[DFT-LDA] ScB2N3 in P-6m2 (remark: doubtful: it includes the strain energy of another functional's geometry): enthalpy of formation = 0.0 eV per atom
[r2SCAN+rVV10] HfZrAlN3 in P3m1 (remark: doubtful: it includes the strain energy of another functional's geometry): enthalpy of formation = -1.8 eV per atom
[revPBE] Ta2MoCo9 in R3m (remark: doubtful: it includes the strain energy of another functional's geometry): enthalpy of formation = -0.1 eV per atom
[DFT-LDA] FeCo3 in P-3m1, P-3m1 order with 25% unlike pairs (remark: doubtful: it includes the strain energy of another functional's geometry): enthalpy of formation = 0.1 eV per atom
[GGA-PBE] juangodoyite (Na2CuC2O6): enthalpy of formation = -1.5 eV per atom
[SevenNet-0+D3(BJ) (machine-learned potential)] Zn7S4Se3 in R3m, R3m ordering, 43% unlike pairs: enthalpy of formation = -0.8 eV per atom
[GGA-PBE] MgSrO4 in I422: enthalpy of formation = -1.4 eV per atom
[DFT-LDA] κ-Fe3AlC in Pm-3m (remark: doubtful): enthalpy of formation = -0.3 eV per atom
[PBE+U] NiTlFeO4 in Pnma: enthalpy of formation = -1.2 eV per atom
[GGA-PBEsol] YInAlN3 in P21: enthalpy of formation = -1.0 eV per atom
[PET-OMat-S (machine-learned potential)] wurtzite HgSe: enthalpy of formation = -0.2 eV per atom; vs lab value: HgSe (F-43m): formation enthalpy = -43.3 kJ/mol
[vdW-DF-cx] TaMoTe4 in Pm: enthalpy of formation = -0.3 eV per atom
[PET-MAD-S 1.6+D3(BJ) (machine-learned potential)] SnGeSSe3 in Pm: enthalpy of formation = -0.3 eV per atom
[WC] Ti3AlN4 in C2/m (remark: doubtful: it includes the strain energy of another functional's geometry): enthalpy of formation = -2.0 eV per atom
[MACE-MPA-0 (machine-learned potential)] Cd3HgZnTe5 in Cm: enthalpy of formation = -0.4 eV per atom
[MACE-MPA-0+D3(BJ) (machine-learned potential)] xenotime-type LaPO4: enthalpy of formation = -3.3 eV per atom; vs lab value: LaPO4 (P21/c): formation enthalpy = -1994 kJ/mol (powder, 298 K, oxide melt solution calorimetry)